DFT results

magnesium aluminate (MgAl2O4) [Imma, orthorhombic] by rigid-ion Morse (force field) => V/N 9 Å³/atom [lab value: MgAl2O4 (Fd-3m): volume = 9.87 Å³/atom (diffraction)]
Ba2SrTi3O9 [Cmmm], at 20 GPa by PBE => V/N 12 Å³/atom
SnSe2O6 [Pa-3, cubic] by SevenNet-l3i5 (machine-learned potential) => V/N 17 Å³/atom
HfCoGe2Si2 [R3m, rhombohedral] by AM05 => V/N 16 Å³/atom
cobalt aluminide (CoAl) [P2_13, cubic] by PBEsol => V/N 12 Å³/atom
Ta2Nb3CN4 [Amm2, orthorhombic] by PBEsol => V/N 11 Å³/atom
W2Mo2Se7Te [P3m1, trigonal], under biaxial strain of -4.5% in the (0001) plane by GFN1-xTB (tight binding) => V/N 18 Å³/atom
B2 cobalt monosilicide, under biaxial strain of +1.2% in the (111) plane by LDA => V/N 10 Å³/atom
Cs2PbGeBr6 [Fm-3m, cubic] by r2SCAN => V/N 38 Å³/atom
CoV2S2Se2 [Cm], +1% biaxial strain in the (001) plane by LDA => V/N 15 Å³/atom
MnCdTe2 [R3m], at 1 GPa by PET-OMat-S (machine-learned potential) (remark: not the ground state) => V/N 33 Å³/atom
Sr2ScReO6 [Fm-3m, cubic] by SevenNet-l3i5 (machine-learned potential) => V/N 13 Å³/atom
indium suboxide (In2O) [Pn-3m, cubic] by PET-OMat-S (machine-learned potential) => V/N 23 Å³/atom
nickel digermanide (NiGe2) [Cmce, orthorhombic] by SevenNet-0 (machine-learned potential) => V/N 15 Å³/atom
BaAg2Pb [R-3m] by PBE => V/N 31 Å³/atom
Au4In7Sb [R3m, rhombohedral] by PBE => V/N 25 Å³/atom